Crystal; Space group; System; Method; Remark; Result; experimental value
Mo₂S₃Se; P3m1, no. 156; +1.2% uniaxial strain along [11-20]; PBE0@PBE; -; theoretical VBM–CBM gap 1.81 eV; Mo2S3Se (alloy, P63/mmc): optical gap 1.79 eV (1 layer, photoluminescence)
LiAg₂Al; P4/mmm, no. 123; -; r²SCAN; -; volume 15.6 Å³ per atom; LiAg2Al (Fm-3m): volume 15.74 Å³/atom (diffraction)
BaCaZr₂O₆; P4/mmm, no. 123; at 5 GPa; GGA-PBE; -; change in cell volume -3.027 %; -
Y₂AuCuSb₄; P4̄m2, no. 115; +3% biaxial strain in the (001) plane; GGA-PBEsol; -; theoretical VBM–CBM gap 0.00 eV; -
Hf3S4Se2; -; sheet; GLLB-SC; -; hole effective mass (harmonic mean over directions) 0.264 m_e; -
ScNbS4; I-4; -; MACE-MPA-0 (machine-learned potential); -; "c44 10.71 GPa; Poisson's ratio from the Hill-averaged bulk and shear moduli 0.219; isotropic aggregate VP 3.164 km s⁻¹; isotropic aggregate VS 1.898 km s⁻¹; θD from elastic constants 202.3 K"; -
K₂CdH₂Br₂; P4/mmm, no. 123; -; PBE+D3(BJ); -; formation energy per atom -0.88 eV per atom; -
ZrTiO₄; I4̄m2, no. 119; -3% biaxial strain in the (001) plane, other dimensions held; rigid-ion Morse (force field); -; "energy relative to the unstrained structure 42.96 meV/atom; average of the two in-plane principal stresses (tension taken as positive) -19.32 GPa"; -
Y2ScAlN4; I4/mmm; -; SevenNet-l3i5 (machine-learned potential); -; B0 182 GPa; -
KF; Fm3̄m, no. 225; at 4 GPa; GGA-PBE; doubtful; hole effective mass (harmonic mean over directions) 2.617 m_e; -
In₂GaAlO₆; Cm, no. 8; -; PBE+D3(BJ); doubtful: it includes the strain energy of another functional's geometry; formation energy per atom -1.93 eV per atom; -
LaCu₄Ni; Cmmm, no. 65; -; GGA-PBEsol; -; volume 14.9 Å³ per atom; -